antiperovskite La₃InN | DFT-LDA | atomic volume 25.3 Å³ per atom [experiment: volume = 26.96 Å³/atom (diffraction)]
ordered Si₀.₅Ge₀.₅ [I2₁2₁2₁, no. 24] | DFT-LDA | atomic volume 20.6 Å³ per atom
Ga₆PAs₅ [C222, no. 21] | PET-OMAD-S (machine-learned potential) | atomic volume 22.2 Å³ per atom
ordered Mg₀.₅Zn₀.₅O [Pmmn, no. 59] | vdW-DF-C09 | atomic volume 9.6 Å³ per atom
IrIn6 [P4/mmm], at 1 GPa | r²SCAN | atomic volume 23.7 Å³ per atom
high-pressure orthorhombic FeP₄ | r²SCAN | atomic volume 14.1 Å³ per atom [experiment: volume = 14.13 Å³/atom (diffraction)]
MgAgZn [Imma] | WC | atomic volume 17.0 Å³ per atom
Y₂C [P3̄m1, no. 164] | GGA-PBEsol | atomic volume 22.5 Å³ per atom [experiment: Y2C (R-3m): volume = 22.71 Å³/atom (diffraction)]
Ti2ZnN [Cmcm] | SevenNet-l3i5 (machine-learned potential) | atomic volume 12.8 Å³ per atom
AcScWO₆ [P312, no. 149] | r2SCAN+D3(BJ) | atomic volume 14.4 Å³ per atom
ordered Cd₀.₅Mg₀.₅S [R3m, no. 160] | r2SCAN+SOC | atomic volume 24.0 Å³ per atom
Y₂Pt₂In [Immm, no. 71] | GGA-PBEsol | atomic volume 21.4 Å³ per atom
Mn₃Fe [Pm3̄m, no. 221] | PET-OMAD-S (machine-learned potential) | atomic volume 10.2 Å³ per atom
Sc₄AsS₃ [I4/mmm, no. 139] | r²SCAN | atomic volume 18.4 Å³ per atom
AgTlTe [P-6m2] | GGA-PBEsol | atomic volume 28.9 Å³ per atom [experiment: AgTlTe (Pnma): volume = 27.63 Å³/atom (diffraction)]
TiSnPtSe6 [P3m1], +3.6% biaxial strain in the (0001) plane | r2SCAN+D3(BJ) | atomic volume 23.9 Å³ per atom